Compound	Symmetry	System	Method	Remark	Result	observed
orthorhombic O₄SiTi	Cmmm, orthorhombic	applied [010]–[001] shear of +3%	PET-MAD-S 1.6 (machine-learned potential)	-	lattice thermal conductivity (κ_xx + κ_yy + κ_zz)/3 at 300 K 22.15 W/m-K; direction-averaged lattice contribution to the thermal conductivity at 300 K with every element isotopically pure 22.32 W/m-K	-
orthorhombic Cd₂MgSe₂Te	Imm2, orthorhombic	-	PET-OMat-S (machine-learned potential)	-	lattice thermal conductivity (κ_xx + κ_yy + κ_zz)/3 at 300 K 5.002 W/m-K; direction-averaged lattice contribution to the thermal conductivity at 300 K with every element isotopically pure 5.112 W/m-K	-
chalcopyrite As₂MgSi	I4̄2d, tetragonal	-	PET-OMat-S+D3(BJ) (machine-learned potential)	-	lattice thermal conductivity (κ_xx + κ_yy + κ_zz)/3 at 300 K 8.950 W/m-K; lattice thermal conductivity perpendicular to the c axis at 300 K 9.186 W/m-K; lattice thermal conductivity in the c direction at 300 K 8.477 W/m-K; direction-averaged lattice contribution to the thermal conductivity at 300 K with every element isotopically pure 9.038 W/m-K	-
AlN	R3m	-	PET-OMat-S (machine-learned potential)	-	lattice thermal conductivity (κ_xx + κ_yy + κ_zz)/3 at 300 K 195.9 W/m-K; lattice thermal conductivity perpendicular to the c axis at 300 K 218.4 W/m-K; direction-averaged lattice contribution to the thermal conductivity at 300 K with every element isotopically pure 196.1 W/m-K	AlN (2H, P63mc): thermal conductivity 2.85 W/(cm K); AlN (P63mc): thermal conductivity 180 W/(m K) (substrate ceramic)
cubic CdSe	F4̄3m, cubic	-	GGA-PBEsol	-	lattice thermal conductivity (κ_xx + κ_yy + κ_zz)/3 at 300 K 9.246 W/m-K; direction-averaged lattice contribution to the thermal conductivity at 300 K with every element isotopically pure 9.579 W/m-K	CdSe (P63mc): thermal conductivity 0.063 W/(cm K) (300 K)
MgZn2S3	I-4m2	at 1 GPa	r2SCAN meta-GGA	-	lattice thermal conductivity (κ_xx + κ_yy + κ_zz)/3 at 300 K 16.20 W/m-K; lattice thermal conductivity perpendicular to the c axis at 300 K 17.93 W/m-K; direction-averaged lattice contribution to the thermal conductivity at 300 K with every element isotopically pure 16.89 W/m-K	-
GeSiC2	P-6m2	-	PET-OMAD-S+D3(BJ) (machine-learned potential)	-	lattice thermal conductivity (κ_xx + κ_yy + κ_zz)/3 at 300 K 41.76 W/m-K; lattice thermal conductivity perpendicular to the c axis at 300 K 61.04 W/m-K; lattice thermal conductivity in the c direction at 300 K 3.221 W/m-K; direction-averaged lattice contribution to the thermal conductivity at 300 K with every element isotopically pure 44.35 W/m-K	-
anhydrite II (CaO₄S)	-	-	GGA-PBEsol	doubtful: two programs disagree under PBEsol	lattice thermal conductivity (κ_xx + κ_yy + κ_zz)/3 at 300 K 4.691 W/m-K; direction-averaged lattice contribution to the thermal conductivity at 300 K with every element isotopically pure 4.729 W/m-K	thermal conductivity 4.757 W/(m K) (CaO4S II (anhydrite))
trigonal BeCdHgSe₃	P3m1, trigonal	-	GGA-PBEsol	doubtful	lattice thermal conductivity (κ_xx + κ_yy + κ_zz)/3 at 300 K 1.166 W/m-K; lattice thermal conductivity in the c direction at 300 K 0.958 W/m-K; direction-averaged lattice contribution to the thermal conductivity at 300 K with every element isotopically pure 1.174 W/m-K	-
cubic MgSiSr	F4̄3m, cubic	-	GGA-PBEsol	-	lattice thermal conductivity (κ_xx + κ_yy + κ_zz)/3 at 300 K 4.663 W/m-K; direction-averaged lattice contribution to the thermal conductivity at 300 K with every element isotopically pure 4.700 W/m-K	-
rhombohedral ordered AlP₀.₂₅As₀.₅Sb₀.₂₅	R3m, rhombohedral	+1% uniaxial strain parallel to [0001]	PET-MAD-S 1.6 (machine-learned potential)	-	lattice thermal conductivity (κ_xx + κ_yy + κ_zz)/3 at 300 K 30.93 W/m-K; lattice thermal conductivity perpendicular to the c axis at 300 K 38.19 W/m-K; direction-averaged lattice contribution to the thermal conductivity at 300 K with every element isotopically pure 31.19 W/m-K	-
SeZn	-	-	r2SCAN meta-GGA	-	lattice thermal conductivity (κ_xx + κ_yy + κ_zz)/3 at 300 K 18.95 W/m-K; direction-averaged lattice contribution to the thermal conductivity at 300 K with every element isotopically pure 20.11 W/m-K	thermal conductivity 0.19 W/(cm K) (298 K)
Sc4Au4Sn3Ge	P-43m	-	PET-OMat-S (machine-learned potential)	-	lattice thermal conductivity (κ_xx + κ_yy + κ_zz)/3 at 300 K 7.322 W/m-K; direction-averaged lattice contribution to the thermal conductivity at 300 K with every element isotopically pure 7.355 W/m-K	-
fluorite CeO₂	-	-	PET-OMat-S (machine-learned potential)	-	lattice thermal conductivity (κ_xx + κ_yy + κ_zz)/3 at 300 K 12.07 W/m-K; direction-averaged lattice contribution to the thermal conductivity at 300 K with every element isotopically pure 12.08 W/m-K	thermal conductivity 11.5 W/(m K) (ceramic, 311 K, bulk density 6.20 g/cm3, not fully dense)
rhombohedral ordered Mg₀.₈Zn₀.₂O	R3̄m, rhombohedral	-0.8% biaxial strain parallel to (0001)	PET-OMAD-S (machine-learned potential)	-	lattice thermal conductivity (κ_xx + κ_yy + κ_zz)/3 at 300 K 13.54 W/m-K; lattice thermal conductivity perpendicular to the c axis at 300 K 16.62 W/m-K; lattice thermal conductivity in the c direction at 300 K 7.382 W/m-K; direction-averaged lattice contribution to the thermal conductivity at 300 K with every element isotopically pure 14.34 W/m-K	-
tetragonal MgO₃Zn₂	I4/mmm, tetragonal	+1.6% biaxial strain parallel to (001)	PET-MAD-S 1.6 (machine-learned potential)	-	lattice thermal conductivity (κ_xx + κ_yy + κ_zz)/3 at 300 K 10.26 W/m-K; lattice thermal conductivity perpendicular to the c axis at 300 K 10.82 W/m-K; direction-averaged lattice contribution to the thermal conductivity at 300 K with every element isotopically pure 10.38 W/m-K	-
tetragonal BeSe₅Zn₄	I4̄, tetragonal	-	r2SCAN meta-GGA	doubtful	lattice thermal conductivity (κ_xx + κ_yy + κ_zz)/3 at 300 K 13.66 W/m-K; lattice thermal conductivity in the c direction at 300 K 13.65 W/m-K; direction-averaged lattice contribution to the thermal conductivity at 300 K with every element isotopically pure 14.37 W/m-K	-
tetragonal AlNaSe₂	I4/mcm, tetragonal	-	PET-OMAD-S (machine-learned potential)	-	lattice thermal conductivity (κ_xx + κ_yy + κ_zz)/3 at 300 K 1.658 W/m-K; lattice thermal conductivity perpendicular to the c axis at 300 K 0.780 W/m-K; lattice thermal conductivity in the c direction at 300 K 3.414 W/m-K; direction-averaged lattice contribution to the thermal conductivity at 300 K with every element isotopically pure 1.672 W/m-K	-
sphalerite (SZn)	-	-	r2SCAN meta-GGA	-	lattice thermal conductivity (κ_xx + κ_yy + κ_zz)/3 at 300 K 35.34 W/m-K; direction-averaged lattice contribution to the thermal conductivity at 300 K with every element isotopically pure 39.89 W/m-K	thermal conductivity 27.2 W/(m K) (298 K, multispectral-grade CVD)
Mg2ZnN2	I4/mmm	at 4 GPa	PET-OMat-S (machine-learned potential)	-	lattice thermal conductivity (κ_xx + κ_yy + κ_zz)/3 at 300 K 11.49 W/m-K; lattice thermal conductivity perpendicular to the c axis at 300 K 11.58 W/m-K; lattice thermal conductivity in the c direction at 300 K 11.31 W/m-K; direction-averaged lattice contribution to the thermal conductivity at 300 K with every element isotopically pure 12.04 W/m-K	-
zinc-blende BeS	F-43m	-	GGA-PBEsol	-	lattice thermal conductivity (κ_xx + κ_yy + κ_zz)/3 at 300 K 182.8 W/m-K; direction-averaged lattice contribution to the thermal conductivity at 300 K with every element isotopically pure 202.4 W/m-K	-
NaInSe2	R-3m	-	PET-OMat-S (machine-learned potential)	-	lattice thermal conductivity (κ_xx + κ_yy + κ_zz)/3 at 300 K 1.379 W/m-K; lattice thermal conductivity perpendicular to the c axis at 300 K 1.675 W/m-K; lattice thermal conductivity in the c direction at 300 K 0.787 W/m-K; direction-averaged lattice contribution to the thermal conductivity at 300 K with every element isotopically pure 1.384 W/m-K	-
half-Heusler NiSbY	-	-	PET-OMat-S (machine-learned potential)	-	lattice thermal conductivity (κ_xx + κ_yy + κ_zz)/3 at 300 K 8.075 W/m-K; direction-averaged lattice contribution to the thermal conductivity at 300 K with every element isotopically pure 8.299 W/m-K	thermal conductivity 2.3 W/(m K) (300 K, lattice part)
wurtzite MgSe	-	-	PET-OMat-S (machine-learned potential)	-	lattice thermal conductivity (κ_xx + κ_yy + κ_zz)/3 at 300 K 18.66 W/m-K; lattice thermal conductivity perpendicular to the c axis at 300 K 17.72 W/m-K; lattice thermal conductivity in the c direction at 300 K 20.54 W/m-K; direction-averaged lattice contribution to the thermal conductivity at 300 K with every element isotopically pure 20.05 W/m-K	-
orthorhombic ordered Ga₀.₅Al₀.₅As	Pmc2₁, orthorhombic	-	PET-MAD-S 1.6+D3(BJ) (machine-learned potential)	-	lattice thermal conductivity (κ_xx + κ_yy + κ_zz)/3 at 300 K 38.68 W/m-K; direction-averaged lattice contribution to the thermal conductivity at 300 K with every element isotopically pure 39.34 W/m-K	Ga0.5Al0.5As (alloy, F-43m): thermal conductivity 11 W/(m K) (alloy)
tetragonal AsBe₂PSr	I4mm, tetragonal	-	r2SCAN meta-GGA	doubtful	lattice thermal conductivity (κ_xx + κ_yy + κ_zz)/3 at 300 K 5.750 W/m-K; lattice thermal conductivity perpendicular to the c axis at 300 K 6.874 W/m-K; lattice thermal conductivity in the c direction at 300 K 3.502 W/m-K; direction-averaged lattice contribution to the thermal conductivity at 300 K with every element isotopically pure 5.763 W/m-K	-
Hg3CdS4	P-43m	-	r2SCAN meta-GGA	doubtful	lattice thermal conductivity (κ_xx + κ_yy + κ_zz)/3 at 300 K 0.693 W/m-K; direction-averaged lattice contribution to the thermal conductivity at 300 K with every element isotopically pure 0.697 W/m-K	-
KMgAs	P4/nmm	-	GGA-PBEsol	-	lattice thermal conductivity (κ_xx + κ_yy + κ_zz)/3 at 300 K 3.912 W/m-K; lattice thermal conductivity perpendicular to the c axis at 300 K 5.052 W/m-K; lattice thermal conductivity in the c direction at 300 K 1.631 W/m-K; direction-averaged lattice contribution to the thermal conductivity at 300 K with every element isotopically pure 3.984 W/m-K	-
trigonal RbS₂Y	P3̄m1, trigonal	-	PET-OMAD-S (machine-learned potential)	-	lattice thermal conductivity (κ_xx + κ_yy + κ_zz)/3 at 300 K 3.786 W/m-K; lattice thermal conductivity perpendicular to the c axis at 300 K 4.545 W/m-K; lattice thermal conductivity in the c direction at 300 K 2.269 W/m-K; direction-averaged lattice contribution to the thermal conductivity at 300 K with every element isotopically pure 3.817 W/m-K	-
rhombohedral In₂N₅Sc₂Y	R3̄m, rhombohedral	-0.75% biaxial strain parallel to (0001)	PET-OMAD-S+D3(BJ) (machine-learned potential)	-	lattice thermal conductivity (κ_xx + κ_yy + κ_zz)/3 at 300 K 11.63 W/m-K; lattice thermal conductivity perpendicular to the c axis at 300 K 13.12 W/m-K; lattice thermal conductivity in the c direction at 300 K 8.662 W/m-K; direction-averaged lattice contribution to the thermal conductivity at 300 K with every element isotopically pure 11.64 W/m-K	-
2H-WSe2	P63/mmc	+3% uniaxial strain along [11-20]	PET-OMAD-S+D3(BJ) (machine-learned potential)	-	lattice thermal conductivity (κ_xx + κ_yy + κ_zz)/3 at 300 K 39.26 W/m-K; lattice thermal conductivity perpendicular to the c axis at 300 K 56.41 W/m-K; lattice thermal conductivity in the c direction at 300 K 4.952 W/m-K; direction-averaged lattice contribution to the thermal conductivity at 300 K with every element isotopically pure 42.82 W/m-K	unstrained WSe2 (P63/mmc): thermal conductivity 40 W/(m K) (in the basal plane, 295 K, time-domain thermoreflectance), thermal conductivity 2.2 W/(m K) (along c, 295 K, time-domain thermoreflectance)
GaAl2As3	I-4m2	at 2 GPa	PET-MAD-S 1.6+D3(BJ) (machine-learned potential)	-	lattice thermal conductivity (κ_xx + κ_yy + κ_zz)/3 at 300 K 44.49 W/m-K; lattice thermal conductivity perpendicular to the c axis at 300 K 47.92 W/m-K; direction-averaged lattice contribution to the thermal conductivity at 300 K with every element isotopically pure 44.96 W/m-K	-